Calculated properties

monoclinic CsB2PO6 [C2/c] / r2SCAN / atomic volume: 14.3 Å^3/atom
tetragonal DyNiCuSi2 [P4/nmm] / r2SCAN / atomic volume: 15.1 Å^3/atom
rhombohedral AlSi4C4N [R3m] / HSE06 / atomic volume: 10.3 Å^3/atom
monoclinic BaPdP2O7 [C2/m] / r2SCAN+rVV10 / atomic volume: 14.6 Å^3/atom
Na4CaFe3(PO4)4 [P-1] / r2SCAN+U / atomic volume: 11.4 Å^3/atom
Rh2MoO6 [P42/mnm] / HSE06 / atomic volume: 10.6 Å^3/atom; vs measured: volume = 10.68 Å³/atom (diffraction)
VOF [Pnma] / r2SCAN+U / atomic volume: 12.0 Å^3/atom
anti-La2O3-type Mg3N2 / r2SCAN / atomic volume: 11.4 Å^3/atom